Q: What does DFT (r2SCAN) give for CuAlCr4S8 (I-4m2)?
A: The calculated widest band gap in the vicinity of the Fermi level is 0.801 eV and the calculated E_LUMO − E_HOMO is 0.801 eV.

Q: What does HSEsol give for Hg substituting for In in a sheet of InTe (1 in 18)?
A: The calculated widest band gap in the vicinity of the Fermi level is 1.549 eV, the calculated E_LUMO − E_HOMO is 0.265 eV and the maximum local spin moment is 0.067 μB.

Task: estimate the DFT (PBEsol) result for GeSi4C5 (P3m1).
Answer: calculated widest band gap in the vicinity of the Fermi level 1.288 eV and calculated E_LUMO − E_HOMO 1.288 eV

Task: estimate the PBE+D3(BJ) result for a neutral Si_i center in SiP2 (Pbam) (48-atom supercell).
Answer: calculated widest band gap in the vicinity of the Fermi level 0.644 eV and calculated E_LUMO − E_HOMO 0.000 eV
In the lab, undoped SiP2 (Pbam) shows an optical gap of 1.89 eV (300 K, optical absorption).

Task: estimate the HSE06@PBE result for a P_O center in Li2NbBiO6 (R-3) (16.7% P-doped).
Answer: calculated widest band gap in the vicinity of the Fermi level 1.578 eV, calculated E_LUMO − E_HOMO 1.578 eV, M_tot per cell 1 μB and maximum local spin moment 0.280 μB

Task: estimate the PBEsol+D3(BJ) result for a Pb_Ga center (site 2 of 2) in Ga2Al3As5 (Cm) (1 of 6 replaced).
Answer: calculated widest band gap in the vicinity of the Fermi level 0.509 eV and calculated E_LUMO − E_HOMO 0.000 eV

Q: What does HSE06@PBE give for a Sb_As center in CuAu-ordered Ga2PAs (P-4m2) (1 of 8 replaced)?
A: The calculated widest band gap in the vicinity of the Fermi level is 1.613 eV and the calculated E_LUMO − E_HOMO is 1.613 eV.
In experiments on undoped Ga2PAs (alloy, F-43m), the band gap is 2.0 eV (300 K).

Q: What does hybrid DFT (HSE06) give for a neutral N interstitial in w-BN (P63mc) (36-atom cell)?
A: The calculated widest band gap in the vicinity of the Fermi level is 2.997 eV, the calculated E_LUMO − E_HOMO is 1.258 eV, the M_tot per cell is 1 μB and the maximum local spin moment is 0.527 μB.
In the lab, undoped BN (hexagonal, P63/mmc) shows a band gap of 5.9 eV.

Q: What does optB86b-vdW give for a P_Si center in lonsdaleite Si (1 of 36 replaced)?
A: The calculated widest band gap in the vicinity of the Fermi level is 0.269 eV and the calculated E_LUMO − E_HOMO is 0.000 eV.
Experiment gives undoped Si (4-layer polytype, P63/mmc) a band gap of 1.2 eV (optical transmission).

Q: What does DFT (r2SCAN) give for Sn3N4 (P31c)?
A: The calculated widest band gap in the vicinity of the Fermi level is 0.701 eV and the calculated E_LUMO − E_HOMO is 0.701 eV.
Experimentally, Sn3N4 (γ, spinel, Fd-3m) has a band gap of 1.6 eV (direct, approximate).

Task: estimate the DFT (LDA) result for a B_Si center (site 3 of 6) in Ge2Si3 (Cm) (1 of 18 replaced).
Answer: calculated widest band gap in the vicinity of the Fermi level 0.369 eV and calculated E_LUMO − E_HOMO 0.000 eV

Q: What does hybrid DFT (HSE06) give for a Ge_P center in Zn2PI (R3m) (1 of 7 replaced)?
A: The calculated widest band gap in the vicinity of the Fermi level is 1.388 eV and the calculated E_LUMO − E_HOMO is 0.000 eV.

Q: What does DFT (PBEsol) give for rock-salt CsF (Fm-3m)?
A: The calculated widest band gap in the vicinity of the Fermi level is 5.362 eV and the calculated E_LUMO − E_HOMO is 5.362 eV.
In experiments on CsF (Fm-3m), the band gap is 9.8 eV (NaCl structure).

Task: estimate the PBEsol0 result for a neutral V_O center (site 4 of 4) in a sheet of W4S3O5 (36-atom supercell).
Answer: calculated widest band gap in the vicinity of the Fermi level 2.158 eV and calculated E_LUMO − E_HOMO 2.158 eV

Q: What does PBE0@PBE give for a H_O center in quartz (SiO2) (P3_121) (1 of 18 replaced)?
A: The calculated widest band gap in the vicinity of the Fermi level is 3.528 eV, the calculated E_LUMO − E_HOMO is 3.335 eV, the M_tot per cell is 1 μB and the maximum local spin moment is 0.284 μB.
In the lab, undoped SiO2 (α-quartz, P3121) shows a band gap of 8.9 eV.

Task: estimate the r²SCAN0 result for Ga3Al3P2As4 (P3m1).
Answer: calculated widest band gap in the vicinity of the Fermi level 2.754 eV and calculated E_LUMO − E_HOMO 2.754 eV

Q: What does DFT (LDA) give for an Ag_Mg center (site 1 of 2) in MgS (P6_3mc) (1 of 16 replaced) (remark: doubtful: the moment doesn't fit the electron count, so bands are partly filled on this k-mesh)?
A: The calculated widest band gap in the vicinity of the Fermi level is 2.565 eV and the calculated E_LUMO − E_HOMO is 0.000 eV.

Task: estimate the hybrid DFT (HSE06) result for a neutral Se_Te center in Cd4S2SeTe (Pm) (32-atom supercell).
Answer: calculated widest band gap in the vicinity of the Fermi level 1.362 eV and calculated E_LUMO − E_HOMO 1.362 eV

Q: What does DFT (PBEsol) give for Al4PAs3 (Pmm2) (biaxially strained by -2.4% in the (001) plane)?
A: The calculated widest band gap in the vicinity of the Fermi level is 0.957 eV and the calculated E_LUMO − E_HOMO is 0.957 eV.

Task: estimate the r²SCAN+rVV10 result for a neutral Li vacancy in Li2VAlO4 (Pmmn) (32-atom cell).
Answer: calculated widest band gap in the vicinity of the Fermi level 1.841 eV and calculated E_LUMO − E_HOMO 0.000 eV

Task: estimate the DFT (LDA) result for a Sb_Ge center (site 5 of 5) in Ge5Si7 (R3) (1 of 10 replaced).
Answer: calculated widest band gap in the vicinity of the Fermi level 0.332 eV and calculated E_LUMO − E_HOMO 0.000 eV

Task: estimate the DFT (PBEsol) result for a Bi_Mg center (site 1 of 4) in Mg7ZnS8 (Cmmm) (1 of 21 replaced).
Answer: calculated widest band gap in the vicinity of the Fermi level 1.823 eV and calculated E_LUMO − E_HOMO 0.000 eV

Task: estimate the DFT (LDA) result for wurtzite AlAs (P63mc).
Answer: calculated widest band gap in the vicinity of the Fermi level 1.689 eV and calculated E_LUMO − E_HOMO 1.689 eV
Experimentally, AlAs (F-43m) has a band gap of 2.17 eV (298 K).

Task: estimate the hybrid DFT (HSE06) result for Ge3Si3N8 (R3).
Answer: calculated widest band gap in the vicinity of the Fermi level 4.710 eV and calculated E_LUMO − E_HOMO 4.710 eV

Q: What does hybrid DFT (HSE06) give for InAlN2 (I-42d) (under +1.2% of biaxial strain in the (001) plane (on the ordered crystal's own axes))?
A: The calculated widest band gap in the vicinity of the Fermi level is 2.460 eV and the calculated E_LUMO − E_HOMO is 2.460 eV.
Experiment gives Al0.5In0.5N (alloy, wurtzite, P63mc) an optical gap of 2.56 eV (film, sputtered on sapphire, degenerate n-type 10^20-10^21 cm-3, Burstein-Moss shifted).

Q: What does optB88-vdW give for YLuTa2O8 (P2)?
A: The calculated widest band gap in the vicinity of the Fermi level is 4.055 eV and the calculated E_LUMO − E_HOMO is 4.055 eV.

Q: What does PBE0 give for a P_C center (next to 1 Hf and 3 Si) in HfSiC2 (P3m1) (8.33% P-doped) (remark: doubtful: the moment doesn't fit the electron count, so bands are partly filled on this k-mesh)?
A: The calculated widest band gap in the vicinity of the Fermi level is 1.730 eV, the calculated E_LUMO − E_HOMO is 0.000 eV, the M_tot per cell is 0.556 μB and the maximum local spin moment is 0.111 μB.

Task: estimate the PBE+U result for ScBi2FeO6 (R3) (remark: not the ground state).
Answer: calculated widest band gap in the vicinity of the Fermi level 2.283 eV and calculated E_LUMO − E_HOMO 2.283 eV

Q: What does PBEsol0 give for ZnSiN2 (R3m) (biaxially strained by -1.2% in the ordered crystal's own (0001) plane)?
A: The calculated widest band gap in the vicinity of the Fermi level is 2.822 eV and the calculated E_LUMO − E_HOMO is 2.822 eV.

Task: estimate the PBE+D3(BJ) result for a neutral V_P center in AlP (I-4m2) (biaxially strained by -2% in the (001) plane, cell of 32 atoms).
Answer: calculated widest band gap in the vicinity of the Fermi level 0.343 eV and calculated E_LUMO − E_HOMO 0.000 eV
In the lab, undoped AlP (F-43m) shows a band gap of 2.45 eV (300 K, indirect absorption edge).

Q: What does DFT (r2SCAN) give for a Zn_Al center in GaAlInP3 (P3m1) (1 of 4 replaced)?
A: The calculated widest band gap in the vicinity of the Fermi level is 1.577 eV and the calculated E_LUMO − E_HOMO is 0.000 eV.

Task: estimate the DFT (r2SCAN) result for a neutral H_i center in Ga3AlGeO8 (Cm) (26-atom supercell).
Answer: calculated widest band gap in the vicinity of the Fermi level 3.243 eV and calculated E_LUMO − E_HOMO 0.000 eV